Calculated properties

Experiment gives Ni (Fm-3m) a volume of 10.94 Å³/atom (293 K, diffraction). At the rSCAN level, Ni [Fm-3m] shows an atomic volume of 10.5 Å^3/atom. At the PBE+D3(BJ) level, BiTaTe4 [P2/m] shows an atomic volume of 30.3 Å^3/atom. In experiments on CaTe (Fm-3m), the volume is 31.93 Å³/atom (diffraction). According to PBE, CaTe [Pm-3m] has an atomic volume of 30.4 Å^3/atom. According to PET-OMat-S (machine-learned potential), SnSi2O6 [C2] has an atomic volume of 14.9 Å^3/atom. At the PET-OMAD-S (machine-learned potential) level, Sn3Se2Te [Immm] shows an atomic volume of 27.9 Å^3/atom. At the PET-OMAD-S (machine-learned potential) level, CaHgGeSb2 [P-6m2] ((0001) in-plane biaxial strain of -2.4%) (remark: doubtful: it relaxed to a cell whose proportions differ from the given one's by over 8%) shows an atomic volume of 29.1 Å^3/atom. In experiments on Sr2CaMoO6 (P21/c), the volume is 13.79 Å³/atom (diffraction). At the PBE level, Sr2CaMoO6 [Fm-3m] shows an atomic volume of 14.4 Å^3/atom. Experiment gives K2NiF4 (I4/mmm) a volume of 14.99 Å³/atom (diffraction). According to PET-OMat-S (machine-learned potential), Ruddlesden–Popper K2NiF4 has an atomic volume of 15.6 Å^3/atom. According to r²SCAN, Au2CuSn3 [P-3m1] (uniaxially strained by +1.5% along [0001]) has an atomic volume of 21.6 Å^3/atom. Experimentally, unstrained GaN (P63mc) has a volume of 11.52 Å³/atom (diffraction). According to PET-MAD-S 1.6 (machine-learned potential), cubic GaN (uniaxially strained by +1.5% along [111]) has an atomic volume of 11.5 Å^3/atom. At the MACE-MPA-0+D3(BJ) (machine-learned potential) level, Ce2BaSnO6 [R3] shows an atomic volume of 17.1 Å^3/atom. At the PBEsol level, PtAuSn8 [C222] shows an atomic volume of 24.6 Å^3/atom. At the LDA level, Ba2LaRu3O9 [P-3m1] shows an atomic volume of 12.2 Å^3/atom. According to PET-OMat-S (machine-learned potential), HgZn2S2Se [P3m1] has an atomic volume of 23.5 Å^3/atom. Measurements on unstrained ZnSb (Pbca) find a volume of 24.41 Å³/atom (diffraction). According to r²SCAN, orthorhombic ZnSb [Pbca] (-2% uniaxial strain along [100]) has an atomic volume of 24.2 Å^3/atom. Experimentally, unstrained PaIr3 (Pm-3m) has a volume of 16.57 Å³/atom (diffraction). At the PET-MAD-S 1.6 (machine-learned potential) level, PaIr3 [Pm-3m] ((001) in-plane biaxial strain of +2.4%) shows an atomic volume of 17.5 Å^3/atom. According to PET-OMAD-S (machine-learned potential), In2Al2PAs3 [Cm] (uniaxially strained by -0.8% along [010]) has an atomic volume of 24.6 Å^3/atom. According to GFN1-xTB (tight binding), GeSi11 [Pmm2] has an atomic volume of 22.2 Å^3/atom. According to PBE, Ag6ZnIn [P4/mmm] has an atomic volume of 18.0 Å^3/atom. At the rev-vdW-DF2 level, Sb4Se3Te3 [C2/m] shows an atomic volume of 30.3 Å^3/atom. At the PBE+D3(BJ) level, Sn2S3Se [Cm] ((100) in-plane biaxial strain of -1.5%) shows an atomic volume of 23.0 Å^3/atom. Experimentally, unstrained Rb2MnTe2 (Ibam) has a volume of 39.08 Å³/atom (diffraction). At the PBEsol level, Rb2MnTe2 [Ibam] ((001) in-plane biaxial strain of -1.5%) shows an atomic volume of 37.5 Å^3/atom. In the lab, Si3N4 (P63/m) shows a volume of 10.39 Å³/atom (150 K, diffraction). According to non-SCC DFTB (tight binding), willemite-II Si3N4 [I-43d] has an atomic volume of 9.5 Å^3/atom. At the PBE level, In3Cu5O4 [Pm] (at 8 GPa) shows an atomic volume of 14.3 Å^3/atom.